DFT results

Mn13Ge2 (space group P-1, #2) by r2SCAN+DMFT at 600 K with a fixed double counting, paramagnetic → gap in the paramagnetic DMFT spectral function 0.0 eV, largest instantaneous local magnetic moment along one axis from DMFT 3.49 μB, largest PM-state long-lived site magnetic moment along one axis calculated with DMFT 3.25 μB
tetragonal spinel Cu2GeO4 by r2SCAN+U → ρ_calc 5.88 g cm⁻³, formation energy ΔEcp relative to the most competing phases 16 meV atom⁻¹
Rb3LiPb4 (space group Cmcm, #63) by DFT-r2SCAN → net spin moment 0.00 μ_B/atom
Cu2MgIn2S5 (space group Cm, #8) by DFT-r2SCAN → ρ_calc 4.18 g cm⁻³, formation energy ΔEcp relative to the most competing phases 23 meV atom⁻¹, cohesive energy 3.73 eV atom⁻¹
Mo2Fe3Si (space group P63/mmc) by OFR2 → net spin moment 0.87 μ_B/atom
calcite-type AlBO3 by DFT-r2SCAN → B0 227 GPa; vs experimental value: bulk modulus 207.2 GPa (synchrotron powder XRD in a diamond anvil cell at room temperature)
CuAuSn (space group I4/mmm), (114) surface by DFT-r2SCAN → specific surface energy 0.86 J m-2
ZnAlPSe (space group R3m, #160) by DFT-HSE06 → theoretical bandgap energy 2.91 eV